Simulation summary

We ran HSE06@PBE on Sn2Ge3Si3 (space group No. 8) and found that its calculated minimum direct band gap is 0.699 eV.

We ran CHGNet 0.3.0 (machine-learned potential) on alpha-LiBi (at 2 gigapascals) (remark: without LO-TO splitting) and found that its highest Γ-point phonon frequency is 183 cm-1.

We ran MACE-MPA-0 (machine-learned potential) on TiMoN2 (space group No. 51) and found that its total energy with respect to the Cc-ordered phase is 9.164 meV/atom.

When TiHfCN (space group R3m) (+1.2% uniaxial strain along [1-100]) is calculated with DFT (PBE), the average volume per atom is 11.2 Å³/atom.

When a sheet of BiSbSe2Te is calculated with optB86b-vdW, the calculated band gap Eg is 0.88 eV.

We ran PET-OMat-S (machine-learned potential) on SnC (space group No. 186) and found that its E_f is 0.74 eV atom⁻¹.

We ran DFT (PBEsol) on lambda-MnO2 (-2.25% (001) biaxial strain, out-of-plane dimension fixed) and found that its largest local spin magnetic moment μ_spin is 2.781 Bohr magnetons, its strain energy Es is 9.774 meV/atom and its mean in-plane stress (negative in compression) is -6.160 GPa. Experimentally, unstrained MnO2 (rutile, P42/mnm) has an ordered moment of 2.34 μB (for Mn, neutron scattering).

When CdHgSe2 (space group No. 156) (uniaxial strain ∥ [1-100]: +2.4%) is calculated with DFT (PBE), the mean strain normal to the load axis is -0.840 %.

We ran WC on ZrTi5 (space group No. 187) and found that its average volume per atom is 17.7 Å³/atom.

We ran PET-MAD-S 1.6 (machine-learned potential) on LiRuIn2 (space group No. 225) and found that its speed of sound (longitudinal, polycrystalline) is 4.308 km s⁻¹, its shear sound speed (polycrystalline) is 2.154 km s⁻¹ and its Debye temperature from elastic constants is 280.4 K.

When RbGe2AsBr2 (space group No. 187) is calculated with DFT (PBEsol), the E_f is -0.60 eV atom⁻¹.

When GaAlAs2 (space group P3m1) is calculated with GFN1-xTB (tight binding), the stiffness matrix element C44 is 23.82 GPa.